Calculations on HfWMo2N4 (hafnium tungsten molybdenum nitride) [P2/m, No. 10] (pressure: 6 GPa) with PBE yield a maximum distance from N to its first-shell neighbors of 2.231 angstrom and a relative volume variation of -1.772 %.

Calculations on NbZrCN [P4/mmm, No. 123] (+2.4% biaxial strain parallel to (001)) with PET-OMat-S (machine-learned potential) (remark: without LO-TO splitting) yield a highest phonon wavenumber at q = 0 (without LO–TO splitting) of 583 1/cm.

Calculations on CaHf4O8 (calcium hafnium oxide) [R-3m, No. 166] with PBEsol yield a theoretical density of 7.657 g/cc, an average distance from each atom to its closest neighbor of 2.129 angstrom, a cell parameter a of 6.285 angstrom, a length of lattice vector c of 16.77 angstrom and a mean bond length between the Hf site and its 6 nearest neighbours of 2.124 angstrom.

Calculations on Mo4S4SeTe3 [Cm, No. 8] (+0.8% biaxial strain parallel to (100)) with SevenNet-l3i5+D3(BJ) (machine-learned potential) yield a cell volume per atom of 20.2 Å^3/atom.

With HSE06@PBE, we obtain for Ga5InN6 (gallium indium nitride) [P3m1, No. 156] (-0.5% biaxial strain parallel to (0001)) a calculated smallest valence-to-conduction band gap at the same k-point of 1.935 eV.

With SevenNet-0 (machine-learned potential), we obtain for Ti2N2O [Cmc21] a cell volume per atom of 16.5 Å^3/atom.

With PBEsol, we obtain for BaAl2HfO6 (barium aluminum hafnium oxide) [R32, No. 155] (remark: doubtful: it includes the strain energy of another functional's geometry) an E_form of -2.98 eV/atom.

With SevenNet-l3i5 (machine-learned potential), we obtain for Li2MgNb2O7 [I4/mmm] (remark: without LO-TO splitting) a highest phonon wavenumber at q = 0 (without LO–TO splitting) of 751 1/cm.

With PBEsol, we obtain for InGaAl2O6 (indium gallium aluminum oxide) [R3, No. 146] a static dielectric constant κ of 12.6.

Calculations on Nb5Mo3 intermetallic [R32, No. 155] with PET-OMat-S (machine-learned potential) (remark: without LO-TO splitting) yield a highest phonon wavenumber at q = 0 (without LO–TO splitting) of 254 1/cm.

With PBEsol, we obtain for a sheet of HfSn2S6 an EA of 5.61 eV.

Calculations on Pt3Zn3AlGe [Amm2] (on the lattice of Pt3Zn3AlSn) with PBE yield an average distance from each atom to its closest neighbor of 2.617 angstrom and a mean bond length between the Ge site and its 10 nearest neighbours of 2.789 angstrom.

Calculations on HfZr2NbSe8 (hafnium zirconium niobium selenide) [Pmm2, No. 25] with SevenNet-l3i5 (machine-learned potential) yield a minimum optical phonon frequency ω_min at the Γ point (imaginary modes negative) of -31.37 1/cm.

Calculations on Mn2CoNi [P4/mmm] (+1.2% shear strain between [100] and [001]) with PBEsol yield an average distance from each atom to its closest neighbor of 2.448 angstrom, a minimum distance from Ni to its nearest neighbors of 2.468 angstrom and a maximum distance from Ni to its first-shell neighbors of 2.488 angstrom.

With LDA, we obtain for Ru2NiAl3 intermetallic [Cmmm, No. 65] a cell volume per atom of 12.5 Å^3/atom.

With AM05, we obtain for a 2D sheet of WMoS4 (tungsten molybdenum sulfide) (uniaxial ε = -1% along the shortest lattice translation) a calculated smallest valence-to-conduction band gap at the same k-point of 1.843 eV.

Calculations on Mg2AsCl [R3m, No. 160] with LDA yield a cell volume per atom of 25.9 Å^3/atom.

Calculations on TiVO4 (titanium vanadium oxide) [I-4m2, No. 119] with PBE yield a density of electronic states g(E) within roughly 0.2 eV on either side of the Fermi level of 0.549 states/eV per atom, a largest local magnetic moment (spin contribution) of 0.977 Bohr magnetons and a ΔE relative to P2 of 1.36 meV/atom.

With r2SCAN, we obtain for Ti4PdPt3Sn4 [P-43m] a hole effective mass (harmonic mean over directions) of 0.734 m₀.

Calculations on Ti2InCN2 [Cm] with PET-OMat-S (machine-learned potential) yield an E_form of -0.63 eV/atom.

In experiments on SnSSe (alloy, P-3m1), the band gap is 1.59 eV (nanostructure, diffuse reflectance). With HSE06, we obtain for 1T-SnSSe a calculated bandgap of 1.47 eV.

Calculations on Sn4S7Se [R3m, No. 160] with LDA yield an electron effective mass of 0.37 m₀.

Calculations on Th2Sn intermetallic [I4/mcm, No. 140] (keeping the Th2Ge lattice) with r2SCAN yield a density of electronic states g(E) within roughly 0.2 eV on either side of the Fermi level of 0.755 states/eV per atom.

With PET-OMat-S (machine-learned potential), we obtain for WMo3 [P2/m] a bulk elastic modulus of 259 GPa.